DFT-PBEsol gives chalcopyrite silver selenogallate (space group I$\bar{4}$2d) an isotropic shear modulus of 18.5 GPa, an isotropic Young's modulus of 50.4 GPa, an isotropic Poisson's ratio of 0.361, an elastic constant C11 of 79.1 GPa, an elastic constant C12 of 53.5 GPa and an elastic constant C13 of 52.0 GPa. Experiment gives it a C11 of 80.1 GPa (inelastic neutron scattering), a C12 of 51.6 GPa (inelastic neutron scattering) and a C13 of 52.6 GPa (inelastic neutron scattering). vdW-DF-cx predicts that Pt (platinum) (space group Fm$\bar{3}$m) has a spin moment of Pt of 0.00 μB.